First-principles data

At the DFT (LDA) level, CaSiZn (P63/mmc) shows a mean density of states in a window of roughly ±0.2 eV centred on EF of 0.268 states/eV per atom.
According to DFT (PBEsol), C4Hf2ScV (P2/m) ((010)-plane biaxial strain: -1.5%) has an atomic volume of 11 A^3/atom.
At the PBEsol+D3(BJ) level, BrI2Na3 (Cc) (ordering with P1 symmetry, 56% of pairs unlike) (remark: doubtful) shows a direction-averaged hole mass mh (harmonic mean) of 2.041 mₑ.
At the DFT (PBEsol) level, BeCd2S2Se (Imm2) shows an εs of 10.
At the DFT (LDA) level, AlBr4Ga3S4 (Cm) (fixed AlGa3S4I4 cell) shows an electron band mass of 0.36 mₑ.
According to DFT (r2SCAN), CrNa2O4Sc (P2/m) has a magnetization M of 0.4 μB/atom.
At the DFT (r2SCAN) level, HfK2Li2S4 (C2/m) shows an atomic volume of 21 A^3/atom.
At the SevenNet-l3i5+D3(BJ) (machine-learned potential) level, BrLaO2Sn (I4mm) shows a min. optical phonon freq. at Γ (imag. as negative) of 68.73 cm⁻¹.
At the r²SCAN+rVV10 level, MoO3 (Cmcm) (-1% [100] uniaxial strain) shows an atomic volume of 12 A^3/atom. In the lab, unstrained MoO3 (Pnma) shows a volume of 12.68 Å³/atom (diffraction).
At the HSEsol level, Cs2F2I4Ti (C2/m) shows an E_onset (α = 10 μm⁻¹) of 2.245 eV, a spectral reflectance at 589 nm of 16.48 %, a refractive index at 589 nm of 2.363, an Im(ñ) at 589 nm of 0.088, a refractive index at 193 nm of 1.859 and an Im(ñ) at 193 nm of 0.438.
At the HSEsol level, Al3Hf3NiPt2 (P-62m) (+1.6% [0001] uniaxial strain) shows a calculated VBM–CBM gap of 0.0 eV.
At the vdW-DF-C09 level, HfLi4Zn (F-43m) shows a calculated VBM–CBM gap of 0.0 eV.
At the DFT (LDA) level, S2Se2TiW (P-6m2) shows an atomic volume of 18 A^3/atom.
At the r²SCAN+rVV10 level, TaW2C2 (R-3m) shows a mean density of states in a window of roughly ±0.2 eV centred on EF of 0.358 states/eV per atom.
At the PET-OMat-S (machine-learned potential) level, Ca2Rh3Pt (R-3m) (at 5 GPa) shows an atomic volume of 18 A^3/atom.
At the PET-OMat-S+D3(BJ) (machine-learned potential) level, C10H6Te2 (P-1) shows an atomic volume of 12 A^3/atom. In the lab, C10H6Te2 (P-1) shows a volume of 13.11 Å³/atom (298 K, diffraction).